Zr3HfO8 [No. 121], Ta substitutional on Zr (site 2 of 2), sublattice concentration 1/12 by DFT (r2SCAN) → lattice constant a 5.080 Å, lattice constant c 10.39 Å, mean distance from the doped site to its 4 nearest neighbours 2.004 Å, change in volume per atom -0.331 %
GaInScN3 [No. 12], Sn substitutional on Ga (site 1 of 2), sublattice concentration 1/4 by DFT (r2SCAN) → lattice constant a 16.63 Å, lattice constant b 3.198 Å, lattice constant c 5.489 Å, mean distance from the doped site to its 6 nearest neighbours 2.215 Å, change in volume per atom 3.310 %
AlLaO3 [No. 74] by DFT (r2SCAN) → lattice constant a 5.355 Å, lattice constant b 7.565 Å, lattice constant c 5.370 Å, density 6.530 g/cm³, mean distance to the nearest neighbour 2.020 Å, mean distance from La to its 12 nearest neighbours 2.682 Å; vs lab value: AlLaO3 (pseudocubic perovskite, R-3c): density 6.51 g/cm³ (single crystal, 298 K)
ScGeSbTe4 [No. 1] by DFT (PBEsol) → lattice constant a 5.914 Å, lattice constant b 7.268 Å, lattice constant c 11.06 Å
BiSF [P63mc] by DFT (r2SCAN) → lattice constant a 4.043 Å, lattice constant c 9.227 Å
InLiF3, film, in (001) orientation,, thickness t ≈ 13 Å (ordered-cell indices) by DFT (PBEsol) → lattice constant a 4.989 Å, lattice constant b 5.385 Å, mean distance to the nearest neighbour 1.946 Å, height between the outermost atoms 12.32 Å
Co5Ir2 [No. 166], Rh substitutional on Co (site 2 of 3), doped with 20% rhodium by DFT (PBEsol) → lattice constant a 2.609 Å, lattice constant c 43.36 Å, mean distance from the doped site to its 12 nearest neighbours 2.588 Å, change in volume per atom 3.363 %
MnMoF5 [No. 15] by DFT (PBEsol) → lattice constant a 8.763 Å, lattice constant b 6.555 Å, lattice constant c 7.615 Å
Al4In4P5Sb3 [No. 6], Ge substitutional on P (site 4 of 5), sublattice concentration 1/10 by DFT (r2SCAN) → lattice constant a 8.456 Å, lattice constant b 4.122 Å, lattice constant c 12.65 Å, mean distance from the doped site to its 4 nearest neighbours 2.531 Å, change in volume per atom 0.405 %
MgBe2Se3 [Cc], S substituting for Se (next to 3 Be and 1 Mg), 2.78% S by hybrid DFT (HSE06) (remark: doubtful: the cell may not be fully relaxed) → lattice constant a 6.594 Å, lattice constant b 11.55 Å, lattice constant c 6.540 Å, change in volume per atom -0.641 %
AgZr2Hf [No. 123] by DFT (r2SCAN) → lattice constant a 3.179 Å, lattice constant c 8.459 Å, density 9.104 g/cm³, mean distance to the nearest neighbour 3.063 Å, shortest distance between two atoms 3.039 Å
GaZn2LiSe4 [No. 121], Al substitutional on Ga, sublattice concentration 1/4 by DFT (r2SCAN) → lattice constant a 5.737 Å, lattice constant c 11.13 Å, mean distance from the doped site to its 4 nearest neighbours 2.395 Å, change in volume per atom -0.089 %
Al3Ag2Ca2 [No. 12], Pd substitutional on Ag, sublattice concentration 1/12 by DFT (r2SCAN) → lattice constant a 10.62 Å, lattice constant b 4.441 Å, lattice constant c 7.080 Å, mean distance from the doped site to its 10 nearest neighbours 2.873 Å, change in volume per atom -0.326 %
Pt5Ni7 [C2/m], Pd substituting for Ni (site 2 of 3), 1 in 21 by DFT (PBEsol) → lattice constant a 7.373 Å, lattice constant b 7.480 Å, lattice constant c 5.809 Å, mean distance from the doped site to its 12 nearest neighbours 2.637 Å, change in volume per atom 0.895 %
Pd4Sc5Si6 [No. 71] by DFT (r2SCAN) → lattice constant a 3.982 Å, lattice constant b 9.467 Å, lattice constant c 13.21 Å; vs lab value: a = 3.977, b = 9.46, c = 13.159 Å (293 K, diffraction, on the paper's own axes)
Sc3Zr2N4 [R-3m] by DFT (r2SCAN) → lattice constant a 3.219 Å, lattice constant c 39.64 Å, density 5.229 g/cm³, mean distance to the nearest neighbour 2.243 Å, shortest distance between two atoms 2.207 Å
CdAs2 [No. 98], Ni substitutional on Cd, sublattice concentration 1/8 by DFT (r2SCAN) → lattice constant a 7.949 Å, lattice constant c 4.651 Å, mean distance from the doped site to its 4 nearest neighbours 2.383 Å, change in volume per atom -3.722 %
CuCaAs [No. 194], Ge substitutional on As, sublattice concentration 1/8 by DFT (r2SCAN) → lattice constant a 4.144 Å, lattice constant c 8.051 Å, mean distance from the doped site to its 3 nearest neighbours 2.375 Å, change in volume per atom 0.628 %
Y2C3N6 [No. 12], As substitutional on C (site 2 of 2), sublattice concentration 1/9 by hybrid DFT (HSE06) → lattice constant a 14.25 Å, lattice constant b 3.827 Å, lattice constant c 5.272 Å, mean distance from the doped site to its 2 nearest neighbours 1.713 Å, change in volume per atom 1.996 %
Ga2CoFe4 [No. 166], Zn substitutional on Fe (next to 3 Co, 7 Fe and 4 Ga), sublattice concentration 1/16 by DFT (r2SCAN) → lattice constant a 4.103 Å, lattice constant c 17.61 Å, mean distance from the doped site to its 14 nearest neighbours 2.710 Å, change in volume per atom 0.890 %
VMoSe2Te2 [No. 156], W substitutional on Mo, sublattice concentration 1/4 by r²SCAN+rVV10 → lattice constant a 3.446 Å, lattice constant c 13.51 Å, mean distance from the doped site to its 6 nearest neighbours 2.631 Å, change in volume per atom 0.072 %
W2B [No. 140], Bi substitutional on W, sublattice concentration 1/16 by DFT (r2SCAN) → lattice constant a 5.625 Å, lattice constant c 4.768 Å, mean distance from the doped site to its 15 nearest neighbours 2.860 Å, change in volume per atom 2.526 %
La3Pt3P2, (001) film, about 8 Å thick (on the ordered crystal's own axes) by DFT (PBEsol) → lattice constant a 4.162 Å, lattice constant b 10.96 Å, mean distance to the nearest neighbour 2.628 Å, height between the outermost atoms 5.632 Å
In2ZnLaMg [No. 119] by DFT (r2SCAN) → lattice constant a 4.531 Å, lattice constant c 12.06 Å
Pt4Rh4V [No. 139] by DFT (r2SCAN) → lattice constant a 8.196 Å, lattice constant c 3.821 Å, density 16.08 g/cm³, mean distance to the nearest neighbour 2.637 Å, shortest distance between two atoms 2.606 Å
MoTa7 [No. 229] by DFT (r2SCAN) → lattice constant a 6.575 Å
GaZn2AuBa [No. 107], Eu substitutional on Ba, sublattice concentration 1/5 by DFT (PBEsol) → lattice constant a 4.507 Å, lattice constant c 10.38 Å, mean distance from the doped site to its 18 nearest neighbours 3.471 Å, change in volume per atom -1.965 %
Al3Ni4Hf [No. 166], Pb substitutional on Al (8-fold site), sublattice concentration 1/12 by DFT (r2SCAN) → lattice constant a 4.196 Å, lattice constant c 20.73 Å, mean distance from the doped site to its 8 nearest neighbours 2.665 Å, change in volume per atom 2.666 %
CoPdNi4 [P4mm] by DFT (r2SCAN) → lattice constant a 2.541 Å, lattice constant c 10.59 Å, density 9.725 g/cm³, mean distance to the nearest neighbour 2.468 Å, mean distance from Co to its 12 nearest neighbours 2.549 Å
WV6O12 [No. 148] by DFT (r2SCAN) → lattice constant a 8.934 Å, lattice constant c 8.299 Å, density 5.918 g/cm³, mean distance to the nearest neighbour 1.951 Å, shortest distance between two atoms 1.937 Å
anti-NiAs-type NbN, Ti substitutional on Nb, sublattice concentration 1/18 by DFT (r2SCAN) → lattice constant a 2.968 Å, lattice constant c 5.552 Å, mean distance from the doped site to its 6 nearest neighbours 2.196 Å, change in volume per atom -0.606 %
CuMoWNb [No. 216], Fe substitutional on Cu, sublattice concentration 1/8 by DFT (r2SCAN) → lattice constant a 6.282 Å, mean distance from the doped site to its 8 nearest neighbours 2.686 Å, change in volume per atom -0.125 %